First-principles data

PBEsol run on SnSSe, nanosheet, in-plane εxx = εyy = +2.4% finished: elastic strain energy = 11.45 meV/atom, average in-plane stress (tensile positive) = 1.841 N/m
r2SCAN run on orthorhombic thallium iodide (space group Cmcm, orthorhombic) finished: average volume per atom = 40.2 Å³ per atom [lab value: volume 38.86 Å³/atom (diffraction)]
PBEsol run on rutile (titanium dioxide), ε = +2% along [100], all other strain components zero (remark: without LO-TO splitting) finished: top zone-centre optical mode = 769 1/cm [lab value: unstrained TiO2 (rutile, P42/mnm): highest zone-centre phonon 826 cm⁻¹ (B2g, highest Raman-active mode)]
PBEsol run on rhombohedral scandium indium oxide (ScInO₃) (space group R3c, rhombohedral), P = 6 GPa finished: average volume per atom = 11.8 Å³ per atom
revPBE run on monoclinic yttrium disilicate (space group P2₁/m, monoclinic), +2% uniaxial deformation along [100] finished: harmonic mean of the directional hole effective masses = 4.555 m_e
PBEsol run on tetragonal hafnium niobium nitride (HfNbN₂) (space group P4/mmm, tetragonal) finished: crystallographic density Dx = 11.35 g/cm3, mean distance to the closest neighbouring atom = 2.220 angstrom, unit-cell parameter a = 3.140 angstrom, cell parameter along the c axis = 4.443 angstrom, ⟨dNN⟩ (Hf site, 6-fold coordination) = 2.221 angstrom
MS2 run on tetragonal calcium copper oxychloride (space group I4/mmm, tetragonal), +2% (001) biaxial strain, out-of-plane dimension fixed finished: electronic density of states near the Fermi level (within about 0.2 eV) = 0.120 states/eV per atom
PBEsol run on ZnSiO3 (space group Ibam), +0.75% uniaxial strain along [100] finished: average volume per atom = 14.0 Å³ per atom [lab value: unstrained ZnSiO3 (C2/c): volume 11.05 Å³/atom (diffraction)]
PBEsol run on monoclinic Hf₂TiGeO₈ (space group Cm, monoclinic) finished: ΔHf = -2.96 eV per atom
PBEsol run on Cu2FeSiTe4 (space group Fmm2), +0.8% biaxial strain in the (001) plane finished: maximum local spin moment = 2.801 μB, elastic strain energy = 0.600 meV/atom, mean biaxial stress (tension positive) = 0.528 GPa
PBEsol run on rhombohedral lanthanum yttrium aluminum oxide (LaYAl₂O₆) (space group R32, rhombohedral) finished: average volume per atom = 10.5 Å³ per atom
SevenNet-l3i5 (machine-learned potential) run on rhombohedral lithium scandium tetrafluoride (space group R3̄m, rhombohedral) finished: bulk modulus B0 = 62 GPa
PBE run on monoclinic In₃Al₄P₅As₂ (space group Cm, monoclinic) finished: average volume per atom = 23.8 Å³ per atom
PET-MAD-S 1.6 (machine-learned potential) run on trigonal SnSi₃C₂Ge₂ (space group P3m1, trigonal) finished: bulk modulus B0 = 107 GPa
PBE run on Ag2NiSn (space group Pm) finished: average volume per atom = 17.5 Å³ per atom
WC run on trigonal platinum dibismuthide (space group P31m, trigonal) finished: electronic density of states near the Fermi level (within about 0.2 eV) = 0.405 states/eV per atom
SevenNet-0 (machine-learned potential) run on ε-iron finished: average volume per atom = 10.3 Å³ per atom [lab value: Fe (Im-3m): volume 11.78 Å³/atom (298 K, diffraction)]
PBE run on ordered InTe₀.₅Se₀.₅, nanosheet finished: calculated min. direct gap = 1.146 eV
PBEsol run on 4H-SiC (space group P63mc), +1% biaxial strain in the (0001) plane finished: elastic strain energy = 3.730 meV/atom, mean biaxial stress (tension positive) = 5.737 GPa
LDA run on zinc oxide finished: harmonic mean of the directional hole effective masses = 0.413 m_e, Hill-averaged shear modulus GH = 40.30 GPa, Hill Young's modulus EH = 111.4 GPa, second-order elastic constant C11 = 214.3 GPa, second-order elastic constant C12 = 136.3 GPa [lab value: hole mass 0.59 m_e (wurtzite, single value), shear modulus 45 GPa (wurtzite), Young's modulus 123 GPa, C11 209.7 GPa (single crystal, 300 K), C12 120 GPa (zincite, single crystal, 298 K)]
r2SCAN run on tetragonal ZrTaPtZn intermetallic (space group P4mm, tetragonal) finished: average volume per atom = 17.4 Å³ per atom
PET-OMAD-S (machine-learned potential) run on Cd2SeTe (space group P-4m2) finished: average volume per atom = 31.1 Å³ per atom
LDA run on tetragonal barium titanate (space group P4mm, tetragonal) finished: ΔHf = -3.48 eV per atom [lab value: formation enthalpy -1659.8 kJ/mol (298 K)]
MACE-MPA-0 (machine-learned potential) run on rhombohedral Mg₂SnGeO₆ (space group R3, rhombohedral) finished: bulk modulus B0 = 150 GPa
SCAN run on rhombohedral TaSi₄C₅ (space group R3m, rhombohedral) finished: electronic density of states near the Fermi level (within about 0.2 eV) = 0.239 states/eV per atom
HSEsol run on trigonal gallium aluminum nitride (GaAl₂N₃) (space group P3̄m1, trigonal) finished: calculated min. direct gap = 3.990 eV [lab value: GaAl2N3 (alloy, P63mc): band gap 4.87 eV (film, optical transmittance and reflectance)]
PET-OMat-S (machine-learned potential) run on tetragonal PZT 50/50 (space group P4mm, tetragonal), +2.4% (001) biaxial strain, out-of-plane dimension fixed finished: wavenumber of the lowest-lying optical phonon at the Brillouin zone centre (negative if imaginary) = -102.5 1/cm
r2SCAN run on cubic barium titanium molybdenum oxide (Ba₂TiMoO₆) (space group Fm3̄m, cubic), constrained to the Pb₂TiMoO₆ lattice finished: electronic density of states near the Fermi level (within about 0.2 eV) = 0.339 states/eV per atom
PBE run on trigonal CdZnSSe (space group P3m1, trigonal), (0001) plane strained biaxially by -2% finished: average electron effective mass = 0.11 m_e
PBE run on monoclinic lithium lanthanum ruthenium oxide (LiLa₂RuO₆) (space group P2₁/c, monoclinic), (010) plane strained biaxially by -0.75% finished: longest Ru–X distance (X = first-shell neighbor) = 1.981 angstrom, (010) out-of-plane strain = 0.993 %
PBE run on sulvanite-type copper niobium sulfide finished: average volume per atom = 21.4 Å³ per atom [lab value: volume 20.80 Å³/atom (294 K, diffraction)]
PBEsol run on Zr2Se3S, sheet, on the lattice of Pt2Se3S finished: E_vac − E_CBM = 5.34 eV